First-principles data

We ran RS-DDH on Zn$_3$BeS$_2$Se$_2$ (Amm2) and found that its calculated electronic band gap is 3.36 eV. When PbLiSb (P4/nmm) is calculated with DFT (PBEsol), the second-order elastic constant C$_{33}$ is 68.38 GPa, the second-order elastic constant C$_{44}$ is 22.28 GPa, the Poisson's ratio (Voigt–Reuss–Hill average) is 0.228, the polycrystalline P-wave velocity is 3.243 km s⁻¹, the transverse elastic wave velocity in the polycrystal is 1.925 km s⁻¹ and the θ$_D$^el is 217.1 K. We ran HSE06+D3(BJ) on Hf$_3$S$_2$Se$_3$Te (P3m1) (biaxial ε$_∥$ = -0.8%, (0001) plane) and found that its calculated electronic band gap is 0.00 eV. We ran r2SCAN meta-GGA on Zn$_2$AgAu$_2$Ca (P$\bar{3}$m1) (biaxial ε$_∥$ = -2%, (0001) plane) and found that its volume is 18.9 Å3/atom. We ran HSE06+D3(BJ) on TiMoS3Te (P3m1) (at 4 GPa) and found that its average DOS within approximately ±0.2 eV of the Fermi level is 0.221 states/eV per atom, its spin polarization ratio near the Fermi energy is 46.88 % and its maximum local spin moment is 0.524 Bohr magnetons. We ran rSCAN on Zr2AuCd (P4mm) and found that its average DOS within approximately ±0.2 eV of the Fermi level is 0.348 states/eV per atom and its mean magnitude of the group velocity on the Fermi surface is 5.074 10⁵ m/s. When PtLiH (P4/mmm) is calculated with optB88-vdW, the calculated electronic band gap is 0.00 eV. When Zn9Al2Ga (P-1) is calculated with DFT (PBEsol), the average DOS within approximately ±0.4 eV of the Fermi level is 0.279 states/eV per atom, the maximum phonon frequency at Γ (simulation cell) is 285.1 cm-1 and the Zn$_3$Al–Zn$_3$Ga mixing energy (C2/m endmembers as reference) is -0.527 meV per atom. We ran rVV10 on Re2SSeTe2 (P3m1) and found that its bulk elastic modulus is 40 GPa. When orthorhombic lanthanum lutetium oxide is calculated with HSE06 hybrid DFT, the unit-cell parameter a is 6.010 Å, the b lattice parameter is 8.399 Å, the cell length c is 5.812 Å, the theoretical density is 8.191 g/cm³ and the mean NN distance is 2.242 Å. We ran optB88-vdW on aluminium sulfide (C2/m) and found that its calculated smallest valence-to-conduction band gap at the same k-point is 1.915 eV. Measurements on Al2S3 (α, P61) find a band gap of 4.1 eV (300 K). When TaMo$_2$TiSi$_4$ (Pmm2) (ε_[010] = -1.5%, uniaxial) is calculated with DFT (PBEsol), the average DOS within approximately ±0.2 eV of the Fermi level is 0.493 states/eV per atom, the elastic strain energy is 2.777 meV per atom and the uniaxial stress σ (positive in tension) is -3.456 GPa. We ran SCAN+rVV10 on Hg2SnPbS2 (Pm) (remark: doubtful: this method may have relaxed the cell to another structure than the given one) and found that its HgSnS–HgPbS mixing energy (P3m1 endmembers as reference) is -11.74 meV per atom. We ran r2SCAN meta-GGA on In$_2$KBr$_3$ (Immm) and found that its volume is 36.4 Å3/atom. We ran HSE06 hybrid DFT on digallium pentatelluride (I4/m) (under +3.6% shear between [001] and [110]) and found that its calculated smallest valence-to-conduction band gap at the same k-point is 1.704 eV. Experiment gives Ga2Te5 (I4/m) a smallest direct gap of 1.36 eV (film, optical absorption corrected for scattering). When rubidium hydrogen selenide (P2$_1$/m) is calculated with EV93, the ⟨ε$_∞$⟩ is 2.755 and the long-wavelength index of refraction (isotropic average) is 1.660. When Al$_3$Rh$_2$Nb (P4/mmm) is calculated with optPBE-vdW, the volume is 14.7 Å3/atom. We ran LDA+SOC on SnGeSb$_2$Se$_5$ (R3m) and found that its average DOS within approximately ±0.2 eV of the Fermi level is 0.101 states/eV per atom. When Hg$_4$ZnSe$_5$ (I$\bar{4}$) is calculated with HISS+SOC, the electron band mass is 0.04 m_e. When YSi$_2$TaO$_8$ (I$\bar{4}$m2) is calculated with GAM (remark: doubtful), the electron band mass is 2.25 m_e. When PbCaF4 (P4/mmm) is calculated with HSE12, the calculated smallest valence-to-conduction band gap at the same k-point is 6.521 eV. When NiPdIn$_2$ (P4/mmm) (under +6.75% shear between [001] and [100]) is calculated with DFT-LDA, the lowest q = 0 optical phonon frequency ν$_{opt}$ (minus sign if imaginary) is 39.43 cm-1. We ran PET-OMat-S (machine-learned potential) on CuTaSe$_2$ (P6$_3$mc) and found that its enthalpy of formation is -0.48 eV per atom. We ran DFT (PBEsol) on Sr2PtPd3 (R-3m) (+0.8% biaxial strain in the (10-10) plane) and found that its volume is 19.7 Å3/atom.